Computed values

Q: What does DFT (r2SCAN) give for FeCo3Al4 (P4/mmm, tetragonal)?
A: The N(E) within ~0.2 eV of EF is 0.388 states/eV per atom, the spin polarization around the Fermi energy is -44.04 % and the maximum spin magnetic moment on a single atom is 0.556 μ_B.

Q: What does RPA@PBEsol give for RhGa2 (P4/mmm) (remark: doubtful: it includes the strain energy of another functional's geometry)?
A: The formation energy per atom is -0.5 eV/atom.

Q: What does DFT-PBEsol give for WMoIrCu (Pmm2) (at 20 GPa)?
A: The N(E) within ~0.2 eV of EF is 0.628 states/eV per atom and the mean Fermi speed is 4.327 10⁵ m/s.

Task: estimate the MACE-MPA-0 (machine-learned potential) result for FeCo3Pd (Imm2, orthorhombic) (remark: without LO-TO splitting).
Answer: highest-frequency Γ mode without LO–TO splitting 212 cm⁻¹

Task: estimate the r2SCAN+rVV10 result for a 2D slab of HfSn2Se6 (lattice fixed to that of HfSn2S6).
Answer: IP 5.9 eV

Task: estimate the DFT (r2SCAN) result for Cu3PtZn (C2/c).
Answer: N(E) within ~0.2 eV of EF 0.297 states/eV per atom

Q: What does MACE-MPA-0 (machine-learned potential) give for MgHgZn2Te2Se2 (P1)?
A: The mean atomic volume is 29 Å³/atom.

Task: estimate the PET-OMAD-S (machine-learned potential) result for Pb6CdS7 (I4/mmm, tetragonal) (+1% isotropic strain within the (001) plane).
Answer: strain energy 2.037 meV atom⁻¹ and mean biaxial stress (tension positive) 1.272 GPa

Task: estimate the DFT (r2SCAN) result for BaCu2S4 (I41/a, tetragonal).
Answer: mean atomic volume 23 Å³/atom

Q: What does DFT-PBEsol give for Ni2Si3 (P-4c2, tetragonal)?
A: The N(E) within ~0.4 eV of EF is 0.388 states/eV per atom.

Q: What does DFT-PBEsol give for Y2FeC (Immm) (+1% biaxial strain in the (001) plane, other dimensions held)?
A: The N(E) within ~0.2 eV of EF is 0.814 states/eV per atom, the mean Fermi speed is 2.884 10⁵ m/s, the spin polarization around the Fermi energy is 5.44 %, the maximum spin magnetic moment on a single atom is 0.917 μ_B, the strain energy is 3.201 meV atom⁻¹ and the mean biaxial stress (tension positive) is 2.495 GPa.

Task: estimate the DFT-PBEsol result for V2CuGa (Ama2, orthorhombic).
Answer: formation energy per atom 0.0 eV/atom

Q: What does DFT-PBEsol give for Ag2SnGeSi2P6 (P1) (P1 order with 50% unlike pairs)?
A: The mean atomic volume is 21 Å³/atom.

Task: estimate the r2SCAN+D3(BJ) result for CH3Cl3Sn (Pnma) (+1.2% shear strain between [001] and [010]).
Answer: electron band mass 0.74 mₑ

Task: estimate the DFT (r2SCAN) result for Cd6TeS5 (P31m, trigonal).
Answer: c33 89.67 GPa, c44 13.93 GPa, Hill-averaged Poisson ratio 0.369, polycrystalline P-wave velocity 3.976 km s⁻¹, shear sound speed (polycrystalline) 1.810 km s⁻¹ and Debye temperature derived from elastic moduli 202.7 K

Q: What does evGW0@r2SCAN give for LiAgAlInS4 (I-4, tetragonal) (shear strain of +0.75% between the [001] and [100] directions)?
A: The calculated E_gap is 3.4 eV.

Q: What does r2SCAN+D3(BJ) give for ordered MoSSe0.5Te0.5 (P3m1, trigonal) (-2% isotropic strain within the (0001) plane)?
A: The unit cell dimension a is 3.223 Å, the unit cell dimension c is 12.98 Å, the density is 6.576 g/cm³, the average nearest-neighbor distance ⟨dNN⟩ is 2.468 Å, the shortest Te nearest-neighbour distance is 2.695 Å and the maximum first-shell bond length around tellurium is 2.695 Å.

Task: estimate the WC result for ordered Ga0.5Al0.5Bi (Fdd2, orthorhombic).
Answer: calculated E_gap 0.0 eV

Task: estimate the DFT (r2SCAN) result for Ag5Zn3 (P4/mmm, tetragonal).
Answer: N(E) within ~0.2 eV of EF 0.246 states/eV per atom

Q: What does MACE-MPA-0 (machine-learned potential) give for Sr4Bi2S (I4/mmm, tetragonal)?
A: The formation energy per atom is -1.2 eV/atom.

Q: What does WC give for MgTaCo2 (Fm-3m, cubic)?
A: The N(E) within ~0.2 eV of EF is 0.605 states/eV per atom, the mean Fermi speed is 3.152 10⁵ m/s, the spin polarization around the Fermi energy is 43.55 % and the maximum spin magnetic moment on a single atom is 0.506 μ_B.

Q: What does GFN1-xTB (tight binding) give for ordered GaP0.2As0.6Sb0.2 (Imm2, orthorhombic)?
A: The VRH shear modulus G is 28.45 GPa, the polycrystalline Young's modulus (Hill) is 73.50 GPa, the Hill-averaged Poisson ratio is 0.292, the empirical Vickers hardness estimate is 4.296 GPa, the polycrystalline P-wave velocity is 4.446 km s⁻¹ and the shear sound speed (polycrystalline) is 2.411 km s⁻¹.

Q: What does DFT-PBEsol give for CrNbCN (P4/mmm, tetragonal) (+2.4% isotropic strain within the (001) plane)?
A: The calculated E_gap is 0.0 eV.

Q: What does SevenNet-l3i5 (machine-learned potential) give for Zr2VCr2N5 (R3m) (remark: without LO-TO splitting)?
A: The highest-frequency Γ mode without LO–TO splitting is 671 cm⁻¹.

Q: What does r2SCAN+D3(BJ) give for V5Se2S2 (C2/m, monoclinic) (+1.2% isotropic strain within the (001) plane)?
A: The N(E) within ~0.2 eV of EF is 0.662 states/eV per atom.

Task: estimate the rev-vdW-DF2 result for NbI5 (P-1, triclinic) (under 8 GPa).
Answer: mean atomic volume 30 Å³/atom
In the lab, NbI5 (P-1) at ambient pressure shows a volume of 37.95 Å³/atom (diffraction).

Task: estimate the DFT (r2SCAN) result for Ru2Al3Ga (C2).
Answer: bulk modulus B 185 GPa

Task: estimate the DFT (LDA) result for L12 FePt3 (Pm-3m, cubic) (+1.6% isotropic strain within the (001) plane) (remark: not the ground state).
Answer: magnetic moment per atom 1.0 μB/atom
Experiment gives unstrained FePt3 (disordered, Fm-3m) a saturation moment per atom of 1 μB (disordered by plastic deformation, 24.9 at.% Fe).

Q: What does hybrid DFT (HSE06) give for WRu5Al4 (P4/mmm, tetragonal)?
A: The mean atomic volume is 13 Å³/atom.

Task: estimate the DFT-PBEsol result for MgCdZnSe2S (P1) (P1 order with 56% unlike pairs).
Answer: hole conductivity effective mass (directional harmonic mean) 0.338 mₑ and configurational energy (C2 ordering taken as zero) -0.687 meV atom⁻¹

Task: estimate the HSE06+D3 result for S (P3221, trigonal) (under 1 GPa).
Answer: electron band mass 0.77 mₑ

Q: What does hybrid DFT (HSE06) give for Nb2CoCu (I4/mmm, tetragonal)?
A: The calculated E_gap is 0.0 eV.